First-principles data

| Crystal | Space group | Functional | V/N [Å³/atom] | expt. |
|---|---|---|---|---|
| CaAu6Ga3 | P1, no. 1 | r²SCAN | 20 | - |
| La2Pd3In5 | Cmc2_1, no. 36 | r²SCAN | 23 | - |
| NdSiBO5 | P3_1, no. 144 | r²SCAN | 11 | - |
| Sr2Zn3Ga | Fmmm, no. 69 | r²SCAN | 25 | - |
| CeHfTi2O8 | I-4, no. 82 | r²SCAN | 11 | - |
| NbO2 | P2/c, no. 13 | r²SCAN | 12 | NbO2 (I41/a): volume 11.72 Å³/atom (diffraction) |
| Ba2Au3Sn4Ge | P-4m2 | r²SCAN | 27 | - |
| Li2AgCuBr4 | Pmn2_1, no. 31 | r2SCAN+rVV10 | 25 | - |
| MgCo3In2 | P4/mmm | r²SCAN | 15 | - |
| Sr2GaCmO5 | Fmmm | r²SCAN | 14 | - |
| Ca2CeCl8 | C2/m | r2SCAN+rVV10 | 27 | - |
| YHfPd2 | R-3m, no. 166 | r²SCAN | 21 | - |